hexagonal InFeO3: theory against experiment

Lattice constant c: calculated: DFT-PBE 12.23 Å | experiment: 12.191 Å (298 K, synchrotron X-ray powder diffraction)
Volume: calculated: r2SCANh 11.67 Å³/atom; PW91 12.29 Å³/atom; DFT-r2SCAN 11.74 Å³/atom; r2SCAN+U 11.82 Å³/atom; HSEsol 11.45 Å³/atom; DFT-PBE 12.06 Å³/atom; DFT-HSE06 11.73 Å³/atom; r2SCAN+rVV10 11.64 Å³/atom; MACE-MPA-0 (machine-learned potential) 12.43 Å³/atom; r2SCAN+U+rVV10 11.73 Å³/atom | experiment: 11.67 Å³/atom (296 K, diffraction)
Lattice constant a: calculated: DFT-PBE 3.387 Å | experiment: 3.327 Å (296 K, diffraction); 3.326 Å (298 K, synchrotron X-ray powder diffraction)